First-principles data

YOBr [R-3m]; G0W0 with the Bethe-Salpeter equation (from r²SCAN); lowest G₀W₀-BSE excitation energy at Q = 0: 5.74 eV; calculated binding energy of the exciton associated with the optical gap: 0.74 eV
CoCsO2 [C2/c]; r²SCAN+U; largest atomic magnetic moment: 2.71 Bohr magnetons; μ_0M: 0.00 T; E(lowest non-FM order) − E(FM): -300 meV per magnetic atom [observed: CoCsO2 (Cmce): ordered moment = 2.628 μB (for Co, 300 K, neutron powder diffraction)]
LiLuIn2 [Fm-3m]; DFT (PBE); magnetic moment per atom: 0.00 μ_B/atom
KC4N3 [R3m]; r²SCAN+rVV10; density: 2.20 g/cc; E_hull (compound itself excluded from the hull): 129 meV per atom; crystal binding energy relative to isolated atoms: 5.85 eV per atom
RbOCN [Pbcm]; r²SCAN+rVV10; E_form: -1.11 eV per atom
Ru2YB2C [I4/mmm], non-spin-polarized; DFT (r2SCAN); density: 7.29 g/cc; crystal binding energy relative to isolated atoms: 6.49 eV per atom; DOS(E_F): 0.719 per eV per atom
Cs2LiCr3F10 [P-1]; r²SCAN+U (remark: the magnetic order is undecided); magnetic moment per atom: 0.69 μ_B/atom
Mn3BaS4 [P2]; DFT (r2SCAN); calculated E_g: 1.47 eV
SnTh3Ge [Cmmm]; DFT (r2SCAN); shear modulus G: 43 GPa; modulus of elasticity in tension: 110 GPa
NiLaC2 [Cc]; DFT (r2SCAN); magnetic moment per atom: 0.00 μ_B/atom
Ti2SnN [R-3m]; DFT (r2SCAN); E_form: -1.12 eV per atom
Ir4Cr3O14 [P42/mnm]; r²SCAN+U; density: 8.84 g/cc; DOS(E_F): 0.34 per eV per atom
ZnPd2Ni [P4/mmm], double counting: fixed, kelvin: 600; PBEsol+DMFT at 600 K with a fixed double counting; minimum of the magnetic-ion character at the VBM and at the CBM (DMFT, 0 if gapless or if the gap is set by a wide band): 0.0 %
Cs2PtAs2 [Cmcm]; r²SCAN+rVV10; density: 6.12 g/cc; E_hull (compound itself excluded from the hull): -22 meV per atom; crystal binding energy relative to isolated atoms: 3.41 eV per atom
TlBiKrO2 [Cmcm]; hybrid DFT (HSE06); calculated minimum vertical gap between the valence and conduction bands: 3.30 eV
Bi2ONI [Cccm]; hybrid DFT (HSE06); calculated minimum vertical gap between the valence and conduction bands: 2.10 eV
Cu3Sm3Sb4 [I-43d]; DFT (PBE); cell volume per atom: 22.8 Å^3/atom
FeRhO3 [R3c]; r²SCAN+U; density: 6.61 g/cc; E_hull (compound itself excluded from the hull): 3 meV per atom
Lu2BaF8 [C2/m]; hybrid DFT (HSE06); magnetic moment per atom: 0.00 μ_B/atom
Zr3Si7C7N3 [P3m1]; DFT (PBE); E_form: -0.55 eV per atom
U2La3Sb4 [P63/mcm]; r²SCAN+rVV10 (remark: the magnetic order is undecided); largest atomic magnetic moment: 3.25 Bohr magnetons; μ_0M: 0.40 T; unsigned degree of spin polarisation at E_F: 65 %
MnRbO2 [Cmcm]; r²SCAN+rVV10; calculated minimum vertical gap between the valence and conduction bands: 2.44 eV
Zn2Pt3OsMn2 [P4/mmm]; DFT (r2SCAN); magnetic moment per atom: 0.00 μ_B/atom
TaTiBa2O6 [Fm-3m], double counting: following, kelvin: 600; PBEsol+DMFT at 600 K; minimum of the magnetic-ion character at the VBM and at the CBM (DMFT, 0 if gapless or if the gap is set by a wide band): 0.0 %
SnYLi [Pnma]; DFT (PBE); density: 5.10 g/cc; E_hull (compound itself excluded from the hull): -77 meV per atom; crystal binding energy relative to isolated atoms: 3.68 eV per atom; DOS(E_F): 0.23 per eV per atom
Co7Ni3Ga4 [R3]; DFT (r2SCAN); cell volume per atom: 11.3 Å^3/atom
RbPoF5 [I4mm]; hybrid DFT (HSE06); calculated minimum vertical gap between the valence and conduction bands: 6.57 eV
BaBi2Te4 [R-3m]; rev-vdW-DF2; density: 6.80 g/cc
V2Ni5O12 [P-1]; r²SCAN+rVV10; density: 4.96 g/cc; crystal binding energy relative to isolated atoms: 5.19 eV per atom
B2 ScCu [Pm-3m]; DFT (PBE); magnetic moment per atom: 0.00 μ_B/atom
CrAgF4 [P21/c]; r²SCAN+U; E_form: -2.43 eV per atom
Hf2LuN2 [R-3m]; DFT (PBEsol); density: 13.03 g/cc; DOS(E_F): 0.58 per eV per atom